NiC2N2SeS (Cm) by r²SCAN => net magnetization 0.3 μ_B/atom
ordered Si0.5Sn0.5 (No. 186), at 2 GPa by PET-MAD-S 1.6+D3(BJ) (machine-learned potential) => mean atomic volume 26 Å^3/atom
CrB-type niobium monoboride, +3% biaxial strain in the (010) plane by PET-OMat-S (machine-learned potential) => frequency of the lowest Γ-point optical mode (negative values denote imaginary frequencies) 193.9 1/cm
kesterite copper zinc tin selenide by HSE06 => mean atomic volume 23 Å^3/atom; vs measured: Cu2ZnSnSe4 (I-42m): volume 22.93 Å³/atom (diffraction)
nickel monogermanide (No. 129), -4.5% biaxial strain in the (110) plane, other dimensions held by PET-MAD-S 1.6 (machine-learned potential) (remark: without LO-TO splitting) => highest optical phonon frequency at Γ 386 1/cm
lithium hafnium iodide (Li2HfI6) (No. 148) by evGW0@r2SCAN => computed bandgap 4.1 eV
ordered Hf0.5Ti0.5Ge2 (No. 38) by r²SCAN => frequency of the lowest Γ-point optical mode (negative values denote imaginary frequencies) 91.10 1/cm
GeNb2GaSb2 (No. 115) by r²SCAN => mean atomic volume 19 Å^3/atom
aluminum orthovanadate (No. 63) by LC-ωPBE => computed bandgap 10.2 eV
FeCoSi2 (C2/m) by PBEsol => volumetric mass density 6.862 g/cm^3, mean NN distance 2.377 angstrom, mean bond length at the Fe site for 8-fold coordination 2.377 angstrom
B19 WIr, -2.25% biaxial strain in the (010) plane, other dimensions held by LDA => density of states N(E) averaged over approximately EF ± 0.2 eV 0.584 states/eV per atom, average band velocity magnitude at EF 6.090 10⁵ m/s
FrKBr2 (R-3m) by HSE06 => enthalpy of formation -1.9 eV/atom
Ca-Pt-Ni compound Ca2PtNi3 (No. 166) by r2SCAN-L => enthalpy of formation -0.4 eV/atom
BaZn2GeGa (No. 107) by LDA => density of states N(E) averaged over approximately EF ± 0.2 eV 0.313 states/eV per atom
calcium indium chromium fluoride (CaInCrF6) (No. 149), on the lattice of CaInVF6 by BLYP => net magnetization 0.3 μ_B/atom
CdSiAsP (No. 24), on the lattice of ZnSiAsP by PBEsol => frequency of the lowest Γ-point optical mode (negative values denote imaginary frequencies) 23.62 1/cm